DFT results

Y4PdCu2Zn [R-3m]
functional: r2SCAN+rVV10
volume per atom: 21.1 Å³/atom

Mg2Zn3S2Se3 [Imm2]
functional: HSE06
volume per atom: 23.0 Å³/atom

Y4InS3 [I4/mmm]
functional: PBEsol
volume per atom: 22.5 Å³/atom

VRh3 [Pm-3m], +1.6% biaxial strain in the (001) plane
functional: r2SCAN+rVV10
volume per atom: 13.6 Å³/atom
experimental value: unstrained VRh3 (Pm-3m): volume 13.66 Å³/atom (diffraction)

Pt2Ni2AgRu3 [P1]
functional: PBEsol
remark: doubtful: it relaxed to a cell whose proportions differ from the given one's by over 8%
volume per atom: 13.4 Å³/atom

Mn4Ni3Al [Immm]
functional: PBEsol
remark: doubtful
volume per atom: 11.1 Å³/atom

Hf2CrMn [Fm-3m], [111] axis strained uniaxially by -1%
functional: PBEsol
volume per atom: 15.8 Å³/atom

ZnPbO3 [R32]
functional: HSEsol
volume per atom: 11.9 Å³/atom

anti-CdI2-type Ti2O [P-3m1]
functional: PET-OMat-S (machine-learned potential)
volume per atom: 12.3 Å³/atom

Cs4K2SbP [P-6m2]
functional: HSE06
volume per atom: 47.0 Å³/atom

MgZrCo2 [Fm-3m], +1.5% biaxial strain in the (110) plane
functional: r²SCAN
volume per atom: 14.6 Å³/atom

Sc5PdAl4 [P4/mmm]
functional: HSE12+SOC
volume per atom: 18.9 Å³/atom

GaAlO3 [Cmcm]
functional: PBEsol
volume per atom: 8.8 Å³/atom

Fe7Pd [Pmmm]
functional: PBEsol
volume per atom: 11.7 Å³/atom

MgLa2CrO6 [R-3], biaxial ε_∥ = -0.8%, (0001) plane
functional: MACE-MPA-0 (machine-learned potential)
volume per atom: 12.0 Å³/atom

FeIr2 [P-3m1], parallel spins
functional: PBEsol
volume per atom: 13.2 Å³/atom

Pd3ZnO6 [Cmmm], [010] axis strained uniaxially by -1.5%
functional: HSE06
volume per atom: 10.8 Å³/atom

NbVSSe3 [P3m1]
functional: rev-vdW-DF2
volume per atom: 19.9 Å³/atom

Sr2RhZn [P2_1/m]
functional: r²SCAN
volume per atom: 28.3 Å³/atom

cobalt sulfarsenide [P2_13]
functional: PET-OMat-S (machine-learned potential)
volume per atom: 14.5 Å³/atom
experimental value: CoAsS (Pca21): volume 14.51 Å³/atom (diffraction)

C10H16N2O2 [P-1], at 1 GPa
functional: HSE06+D3
volume per atom: 7.6 Å³/atom
experimental value: C10H16N2O2 (P-1) at ambient pressure: volume 8.25 Å³/atom (150 K, diffraction)

Sc3RhGaAl2SnGe [Pm]
functional: PET-MAD-S 1.6 (machine-learned potential)
volume per atom: 18.3 Å³/atom

RuPd3Co2 [P3m1]
functional: PET-OMat-S (machine-learned potential)
volume per atom: 13.7 Å³/atom

Zr4Pt4SiGe3 [Pm]
functional: PET-OMAD-S (machine-learned potential)
volume per atom: 16.6 Å³/atom

TiCo6Si5 [Cmmm], at 6 GPa
functional: MACE-MPA-0 (machine-learned potential)
volume per atom: 10.7 Å³/atom

CrSn3 [I4/mmm]
functional: HSE06
volume per atom: 24.2 Å³/atom

Sr3C [Cmme]
functional: rev-vdW-DF2
volume per atom: 36.9 Å³/atom

C4H5NO3 [P2_12_12_1], at 1 GPa
functional: r2SCAN+rVV10
volume per atom: 8.3 Å³/atom
experimental value: C4H5NO3 (P212121) at ambient pressure: volume 9.60 Å³/atom (295 K, diffraction)

AuGaSe2 [P-4m2]
functional: SevenNet-0 (machine-learned potential)
volume per atom: 25.7 Å³/atom

Mg5HgS4Se2 [P3m1], biaxial ε_∥ = -4.5%, (11-20) plane
functional: WC
volume per atom: 23.8 Å³/atom

Mn3Cr5Fe3Si5 [R3m]
functional: PBEsol
remark: doubtful
volume per atom: 11.0 Å³/atom

CaInI3 [Cmcm]
functional: r2SCAN+rVV10
volume per atom: 38.7 Å³/atom